Calculated properties

compound	symmetry	case	theory	volume [Å³ per atom]	expt.
TiWZn6	P4/mmm, No. 123	-	PET-OMat-S (machine-learned potential)	14.7	-
β-pyrochlore RbOs2O6	-	+3% biaxial strain parallel to (001)	PBEsol	14.9	unstrained RbOs2O6 (Fd-3m): volume = 14.34 Å³/atom (2 K, diffraction)
TiNi	P4/nmm	-	PET-OMat-S (machine-learned potential)	13.6	TiNi (P21/m): volume = 13.73 Å³/atom (diffraction)
HfNb2N3	P-3m1	-	r2SCAN	11.0	-
zinc-blende Si0.5Ge0.5	F-43m, No. 216	-	PBE+SOC	22.1	-
tungsten mononitride	I4/mmm, No. 139	-1.2% biaxial strain parallel to (001)	PBE	12.2	unstrained WN (P-6m2): volume = 10.23 Å³/atom (diffraction)
half-Heusler YPdBi	F-43m	-	r2SCAN	25.0	-
YSc2InN4	C2/m, No. 12	-	PET-MAD-S 1.6 (machine-learned potential)	12.5	-
ordered CdS0.75Te0.25	P3m1, No. 156	-2.4% biaxial strain parallel to (0001)	Stillinger-Weber (force field)	26.0	-
ordered Ge0.75Si0.25O2	Cmmm, No. 65	+1.5% biaxial strain parallel to (100)	PBE	9.5	-
La4MnFe3Si4	P-4m2, No. 115	-	PBEsol	19.3	-
GeSi2C3	P63mc, No. 186	-	PBEsol	10.9	-